optB88-vdW predicts that tetragonal Sn₃TlY₁₂ (P4/mmm) (remark: doubtful: it includes the strain energy of another functional's geometry) has a formation energy from the elements of -0.4 eV per atom.
MACE-MPA-0 (machine-learned potential) gives rhombohedral HfZrO₄ (R-3m) a formation energy from the elements of -3.6 eV per atom.
PBEsol gives wolframite-type MoMnO₄ (remark: not the ground state) a formation energy from the elements of -1.9 eV per atom. Experimentally, MoMnO4 (C2/m) has a formation enthalpy of -1190 kJ/mol (298 K, thermochemical tables).
SCAN gives PdAuAg2Si6 (P2) (remark: doubtful: it includes the strain energy of another functional's geometry) a formation energy from the elements of 0.2 eV per atom.
PET-OMat-S (machine-learned potential) gives ScSiGe (Cmcm) a formation energy from the elements of -0.4 eV per atom.
rSCAN gives orthorhombic Ag₂KPSe₄ (I222) (remark: doubtful: it includes the strain energy of another functional's geometry) a formation energy from the elements of -0.5 eV per atom.
LDA predicts that tetragonal PtFe₂W (I-4m2) has a formation energy from the elements of -0.1 eV per atom.
r²SCAN predicts that MnV4Co2Pd (I4/mmm) (remark: doubtful) has a formation energy from the elements of -0.1 eV per atom.
PET-OMat-S (machine-learned potential) gives tetragonal Co₂Mn₄SiGe (P-4m2) a formation energy from the elements of -0.3 eV per atom.
optB88-vdW predicts that orthorhombic AlRu₆Ti₅ (Immm) (remark: doubtful: it includes the strain energy of another functional's geometry) has a formation energy from the elements of -0.8 eV per atom.
HSE06 gives cubic Cr₅MgTe₈ (F-43m) (remark: doubtful: it includes the strain energy of another functional's geometry) a formation energy from the elements of -0.6 eV per atom.
PBEsol predicts that monoclinic Au₃AgGe (C2/c) has a formation energy from the elements of 0.0 eV per atom.
PBEsol gives rhombohedral Ir₂PtGe₄ (R-3m) a formation energy from the elements of -0.3 eV per atom.
AM05 gives tetragonal Na₂H₄InO₄Cl (P4/nmm) (remark: doubtful: it includes the strain energy of another functional's geometry) a formation energy from the elements of -1.4 eV per atom.
MACE-MPA-0 (machine-learned potential) predicts that tetragonal Cu₂LaO₄ (I4₁/a) has a formation energy from the elements of -1.8 eV per atom.
PBE gives orthorhombic Fe₂₅Pr₄Dy (Cmmm) a formation energy from the elements of 0.0 eV per atom.
PET-OMat-S (machine-learned potential) predicts that monoclinic Pb₄AgAuNi₂ (P2/m) has a formation energy from the elements of 0.1 eV per atom.
TM predicts that hexagonal Zr₆GeBi₂ (P-62c) (remark: doubtful: it includes the strain energy of another functional's geometry) has a formation energy from the elements of -0.5 eV per atom.
PET-MAD-S 1.6 (machine-learned potential) predicts that triclinic Ga₃Hf₂ (P-1) has a formation energy from the elements of -0.3 eV per atom.
MACE-MPA-0 (machine-learned potential) gives trigonal InNbZrC (P-3m1) a formation energy from the elements of -0.6 eV per atom.
HSE06 gives hexagonal PtCo₆Ir (P-6m2) (remark: doubtful: it includes the strain energy of another functional's geometry) a formation energy from the elements of -0.1 eV per atom.
rSCAN predicts that tetragonal AsSO (I4/mmm) (remark: doubtful: it includes the strain energy of another functional's geometry) has a formation energy from the elements of -0.4 eV per atom.
rSCAN predicts that Co5Pt4 (I4/mmm) (remark: doubtful: it includes the strain energy of another functional's geometry) has a formation energy from the elements of -0.1 eV per atom.
r²SCAN predicts that Mg2GdCu (I4/mmm) has a formation energy from the elements of 0.1 eV per atom.
optB88-vdW gives Zr5Sn4 (P63/mcm) (remark: doubtful: it includes the strain energy of another functional's geometry) a formation energy from the elements of -0.5 eV per atom.
HSE06 gives anatase-type SnO₂ a formation energy from the elements of -1.6 eV per atom. Experimentally, SnO2 (rutile, P42/mnm) has a formation enthalpy of -2.006 eV/atom.
r2SCAN+D3(BJ) gives tetragonal CaSbTe₂F (P4/nmm) a formation energy from the elements of -1.7 eV per atom.
PBEsol gives CrNbN2 (Cm) a formation energy from the elements of -1.0 eV per atom.
HSE06 gives MoCo3Si5 (P3m1) a formation energy from the elements of -0.2 eV per atom.
PET-OMat-S (machine-learned potential) predicts that cubic NiTi₄InSe₈ (F-43m) has a formation energy from the elements of -0.9 eV per atom.
PBEsol predicts that hexagonal Cu₃Co₂Zr₃ (P-62m) has a formation energy from the elements of -0.2 eV per atom.
LDA gives rhombohedral SnCdO₃ (R-3) (R-3 ordering, 62% unlike pairs) (remark: doubtful: it includes the strain energy of another functional's geometry) a formation energy from the elements of -1.6 eV per atom.